Formula  Space group  Case  expt.  Theory  Remark  Result
GaBNP  P-6m2  -  -  PBE+D3(BJ)  -  mass density 3.494 g/cc; average nearest-neighbour interatomic distance 1.849 Å; unit cell dimension a 3.202 Å; lattice parameter c 6.720 Å; average distance from the Ga site to its 3 nearest neighbors 1.849 Å
ScBiRu₂O₆  R3, #146  -  -  HSE06  -  highest spin magnetic moment among all atomic sites 0.659 μ_B
CuInS2  R3m  -  CuInS2 (I-42d): formation enthalpy -221.7 kJ/mol  PET-MAD-S 1.6 (machine-learned potential)  -  enthalpy of formation -0.58 eV per atom
SrPbHf2O6  I4mm  -  -  MACE-MPA-0 (machine-learned potential)  -  volume 14.4 Å^3/atom
YSc₂In₂N₅  R3m, #160  -  -  r2SCAN  -  CBM effective mass 0.42 m_0
Bi₂SiWO₈  Pm, #6  -  -  r2SCAN  -  calculated band-gap energy 1.93 eV
ordered Hf₀.₂₅Zr₀.₇₅O₂  I4̄2m, #121  -  -  PBEsol  -  CBM effective mass 0.78 m_0
NiPd₂In  F4̄3m, #216  -  -  PBE  -  average DOS within approximately ±0.2 eV of the Fermi level 0.575 states/eV per atom; avg. Fermi velocity v_F 4.735 10⁵ m/s
ordered GaP₀.₇₅As₀.₂₅  Cm, #8  -  -  SCAN  -  m_h* (harmonic average over directions) 0.183 m_0
SiGe2N4  P21/m  +4.5% shear strain between [001] and [010]  -  HSE06@PBE  -  calculated band-gap energy 4.08 eV
Hf2ZrTiS8  P2/m  -2% biaxial strain in the (001) plane  -  PBE+D3(BJ)  doubtful: the gap is so narrow that the bands may be inverted  CBM effective mass 0.48 m_0
alpha-cristobalite SiO2  P41212  -  formation enthalpy -909 kJ/mol (α-cristobalite, 298 K)  PBE  -  enthalpy of formation -2.81 eV per atom
PbGeSi4N8  R3m  -  -  PET-MAD-S 1.6 (machine-learned potential)  -  enthalpy of formation -0.38 eV per atom
vacancy-ordered double perovskite Rb2TiCl6  Fm-3m  -  -  PBEsol  -  lowest Γ-point phonon frequency excluding acoustic modes (imaginary reported as negative) 42.89 cm-1; average high-frequency dielectric constant 3.439; orientationally averaged refractive index in the long-wavelength limit 1.855; Δn (n_e − n_o) 0.000
ordered W₀.₅Mo₀.₅O₃  P2₁/m, #11  under biaxial strain of +1.5% in the (001) plane  -  rev-vdW-DF2  -  volume 12.8 Å^3/atom
Zr₃CN₂  P3̄m1, #164  under biaxial strain of -0.75% in the (112̄0) plane  -  PET-OMat-S (machine-learned potential)  -  volume 12.3 Å^3/atom